We ran r2SCAN+rVV10 on Mg2C3 (C2/m) (+3% biaxial strain in the (100) plane) and found that its mean atomic volume is 11.1 Å³ per atom.
We ran HSE on Ti5Nb (Cmmm, orthorhombic) and found that its heat of formation is 0.13 eV per atom.
We ran r²SCAN on chalcopyrite ZnSiN2 ((110) in-plane biaxial strain of +3%, no out-of-plane cell relaxation) (remark: without LO-TO splitting) and found that its highest-frequency Γ mode without LO–TO splitting is 838 1/cm.
When ordered Sc0.25In0.25Al0.5N (P2/m, monoclinic) (pressurized to 6 GPa) is calculated with r²SCAN (remark: without LO-TO splitting), the highest-frequency Γ mode without LO–TO splitting is 702 1/cm.
When Zn3LaAl8 (P3m1, trigonal) is calculated with DFT-LDA, the mean density of states in a window of roughly ±0.4 eV centred on E_F is 0.463 states/eV per atom.
When LaOBr (P4/nmm, tetragonal) (pressurized to 1 GPa) is calculated with M06-2X, the theoretical direct gap E_g,dir is 7.892 eV. Experimentally, LaOBr (P4/nmm) at ambient pressure has a band gap of 5.35 eV (powder, diffuse reflectance).
When Hf2Ti2O (P4/mmm, tetragonal) is calculated with HSE, the bulk modulus B is 149 GPa.
When BaHOCl (P63mc, hexagonal) is calculated with HSE06+BSE, the binding energy of the first direct exciton is 0.962 eV, the spectral position of the lowest-energy bright exciton is 5.546 eV and the n at 589 nm including e–h interaction is 1.796.
When ordered Mg0.5Hg0.5S0.75Se0.25 (R3m, rhombohedral) (-3% (11-20) biaxial strain) is calculated with GGA-PBEsol, the mean atomic volume is 24.0 Å³ per atom.
When TiTe3 (P4/mmm, tetragonal) is calculated with r2SCAN+SOC, the magnetic moment is 0.49 μ_B/atom.
We ran TM on VS2 (P63mc, hexagonal) and found that its magnetic moment is 0.27 μ_B/atom.
We ran r²SCAN on CdZn6Te7 (R3m) (remark: without LO-TO splitting) and found that its highest-frequency Γ mode without LO–TO splitting is 199 1/cm.
We ran GGA-PBEsol on Y4Au3Li (P4/mmm, tetragonal) and found that its bulk modulus B is 65 GPa.
We ran SevenNet-l3i5 (machine-learned potential) on Cs2FBr (R-3m, rhombohedral) and found that its heat of formation is -2.25 eV per atom.
We ran SevenNet-l3i5+D3(BJ) (machine-learned potential) on Ca2SF2 (I4/mmm, tetragonal) and found that its mean atomic volume is 16.4 Å³ per atom.
When chalcopyrite CuBSe2 (I-42d, tetragonal) (+1.5% (001) biaxial strain) is calculated with r2SCAN+D3(BJ), the static relative permittivity is 9.8.
We ran PET-MAD-S 1.6 (machine-learned potential) on Ga3BP4 (R3m, rhombohedral) (ε_[0001] = +2%, uniaxial) and found that its energy difference ΔE with respect to the unstrained lattice is 4.551 meV atom⁻¹ and its uniaxial stress (tension positive) is 4.038 GPa.
When Ga4Al2SbAs5 (C2, monoclinic) is calculated with HSE, the heat of formation is -0.01 eV per atom.
When YScIn2N4 (I4/mmm, tetragonal) (pressurized to 4 GPa) is calculated with HSE, the theoretical VBM–CBM gap is 1.10 eV.
When NaBiSTe (R3m, rhombohedral) is calculated with PET-OMAD-S (machine-learned potential), the G_VRH is 19.84 GPa, the Hill Young's modulus E_H is 49.12 GPa, the stiffness matrix element C11 is 62.58 GPa, the stiffness matrix element C12 is 20.04 GPa, the stiffness matrix element C13 is 18.31 GPa and the stiffness matrix element C33 is 45.85 GPa.
We ran rVV10 on ordered InI0.5Cl0.5Br2 (P1, triclinic) and found that its mean atomic volume is 32.5 Å³ per atom.
When CsPSSe2 (Immm, orthorhombic) is calculated with TM, the heat of formation is -0.66 eV per atom.
When Zr2Pd2AlSb (I-42d, tetragonal) is calculated with PBEsol+DMFT, the theoretical VBM–CBM gap is 0.42 eV.
We ran r2SCAN-L on LiYPtSn (F-43m, cubic) (remark: doubtful) and found that its average electron effective mass is 1.08 m0.